First-principles data

trigonal Te; r2SCAN+rVV10; crystal density: 6.19 g/cm3; decomposition energy (negative if stable): -2 meV per atom; atomization energy per atom: 2.51 eV atom⁻¹ [measured: density 6.24 g/cm³ (hexagonal-rhombohedral, metallic), cohesive energy 199 kJ/mol (enthalpy of atomization)]
BiInO2 (P63/mmc, No. 194), (20-21) surface plane; r2SCAN+rVV10; surface formation energy: 1.02 J/m²
Cu2FeSe4Sn (I-42m, No. 121); Boltzmann equation in r2SCAN; r2SCAN average phonon linewidth-to-frequency ratio at 300 K: 2.2 %
scheelite-type BaMoO4 (I41/a); r2SCAN; V/N: 16.8 Å³ per atom [measured: volume 16.67 Å³/atom (298 K, diffraction)]
Ca2Ti3O8 (C2/m); r2SCAN+U; V/N: 12.3 Å³ per atom
SnTe2 (P-3m1, No. 164); Boltzmann equation in r2SCAN+rVV10 (remark: relaxed again to a c axis 6% shorter than its try's); r2SCAN average phonon linewidth-to-frequency ratio at 300 K: 3.1 %
spinel CdLu2S4; r2SCAN; V/N: 24.3 Å³ per atom [measured: volume 23.41 Å³/atom (diffraction)]
ordered inverse spinel In2MgO4 (P4122, No. 91), temperature: 300; r2SCAN; κ_L along c at 300 K (r2SCAN-BTE): 15.31 W m-1 K-1